DFT results

## TiTaIrNi5 (space group Pmm2), -1.5% biaxial strain in the (010) plane
r2SCAN meta-GGA results
computed energy gap: 0.00 eV

## monoclinic Cu2CdSiO2Te2 (space group C2)
HSE12 results
computed energy gap: 1.83 eV

## N (space group P63/mmc)
HSE06+D3 results
computed energy gap: 9.24 eV
measured: N2 (Pa-3): optical gap = 8.5 eV (film, 6 K, VUV absorption)

## β-oxygen (space group R-3m), +2% (0001) biaxial strain
HSE06+D3 results
computed energy gap: 4.34 eV

## monoclinic Co4PdMn (space group Cm)
HSE06 hybrid DFT results
computed energy gap: 0.00 eV

## orthorhombic CdCoF5 (space group Immm), shear strain of +1.2% between the [010] and [001] directions
vdW-DF-cx results
computed energy gap: 0.00 eV

## orthorhombic Au4InSb3 (space group Cmmm), +0.75% (010) biaxial strain
DFT (PBEsol) results
computed energy gap: 0.00 eV

## hexagonal yttrium diboride (space group P6/mmm), in the NpB2 lattice
HSE06 hybrid DFT results
computed energy gap: 0.00 eV
measured: unstrained YB2 (P6/mmm): band gap = 0 eV (metallic, no gap)

## cubic Ni7Sn (space group Fm-3m)
SOGGA results
computed energy gap: 0.00 eV

## orthorhombic bismuth(III) sulfide, P = 6 GPa
HSE06+D3(BJ) results
computed energy gap: 1.64 eV
measured: Bi2S3 (Pnma) at ambient pressure: band gap = 1.3 eV (298 K)

## tetragonal YBiO4 (space group I41/amd), -2.4% (001) biaxial strain
HSE06 hybrid DFT results
computed energy gap: 2.43 eV

## orthorhombic Cs4Cu2PBi (space group Amm2)
DD-RSH-CAM results
computed energy gap: 1.76 eV

## hexagonal TiFe6Ge4Si2 (space group P6/mmm)
HSEsol results
computed energy gap: 0.00 eV

## monoclinic Pb3Be3S2Se4 (space group Cm), uniaxially strained by +0.75% along [010]
DFT (PBEsol) results
computed energy gap: 0.89 eV

## hexagonal Ti4SnSiC2 (space group P-6m2), uniaxially strained by -1% along [11-20]
v2-sregTM results
computed energy gap: 0.00 eV

## hexagonal trifluorophosphine (space group P63mc), P = 4 GPa
HSE06+D3 results
computed energy gap: 7.50 eV